Re3MnC (space group P3m1, no. 156) | r²SCAN | largest atomic moment 3.55 μB | magnetisation 0.00 T | size of the spin polarisation at Fermi level 0.0 % | lead of parallel spins over the best other order -65.2 meV per magnetic atom
CaFe$_{2}$O$_{4}$ (space group C222$_{1}$, orthorhombic) | r2SCAN+U | largest atomic moment 3.69 μB | magnetisation 0.00 T | lead of parallel spins over the best other order -290 meV per magnetic atom; vs measured: CaFe2O4 (Pnma): ordered moment = 4 μB (for Fe, 4.2 K)
FeCo$_{3}$ (space group Fm$\bar{3}$m, cubic) | PBE | largest atomic moment 2.68 μB | magnetisation 2.05 T | size of the spin polarisation at Fermi level 77 % | lead of parallel spins over the best other order 101 meV per magnetic atom
MnInO$_{3}$ (space group Pnma, orthorhombic) | r2SCAN+U | largest atomic moment 3.38 μB | magnetisation 0.86 T | lead of parallel spins over the best other order 8 meV per magnetic atom; vs measured: MnInO3 (P63cm): ordered moment = 3.25 μB (for Mn, at 1.5 K, by neutron diffraction, on a powder)
K2Fe3Se4 (space group Ibam) | r²SCAN | largest atomic moment 3.32 μB | magnetisation 0.00 T | lead of parallel spins over the best other order -119 meV per magnetic atom; vs measured: KFe1.5Se2 (alloy, 122 phase, rhombus iron vacancy order): ordered moment = 2.8 μB (for Fe, neutron diffraction)
CeFe2Si2 (space group I4/mmm, no. 139) | r²SCAN | largest atomic moment 2.70 μB | magnetisation 0.84 T | size of the spin polarisation at Fermi level 49 % | lead of parallel spins over the best other order 20 meV per magnetic atom
Ti$_{3}$Fe$_{9}$Si$_{4}$ (space group R$\bar{3}$m, rhombohedral) | r²SCAN (remark: the magnetic order is undecided) | largest atomic moment 2.84 μB | magnetisation 0.26 T | size of the spin polarisation at Fermi level 98 % | lead of parallel spins over the best other order 0.0 meV per magnetic atom
Cr$_{2}$GeS$_{4}$ (space group P2/m, monoclinic) | r2SCAN+rVV10 (remark: the magnetic order is undecided) | largest atomic moment 2.88 μB | magnetisation 0.55 T | size of the spin polarisation at Fermi level 75 % | lead of parallel spins over the best other order 3.3 meV per magnetic atom
beta-NiO(OH) (space group C2/m) | r2SCAN+rVV10 | largest atomic moment 1.61 μB | magnetisation 0.00 T | lead of parallel spins over the best other order -7 meV per magnetic atom
CuFeS$_{2}$ (space group Fmm2, orthorhombic) | r²SCAN | largest atomic moment 3.33 μB | magnetisation 0.00 T | lead of parallel spins over the best other order -432 meV per magnetic atom; vs measured: CuFeS2 (I-42d): ordered moment = 3.85 μB (for Fe)
PdF$_{2}$ (space group P$\bar{3}$1m, trigonal) | r²SCAN | largest atomic moment 1.35 μB | magnetisation 0.19 T
Mg$_{7}$Fe$_{3}$O$_{10}$ (space group P4/mmm, tetragonal) | r2SCAN+U | largest atomic moment 3.43 μB | magnetisation 0.00 T | lead of parallel spins over the best other order -44 meV per magnetic atom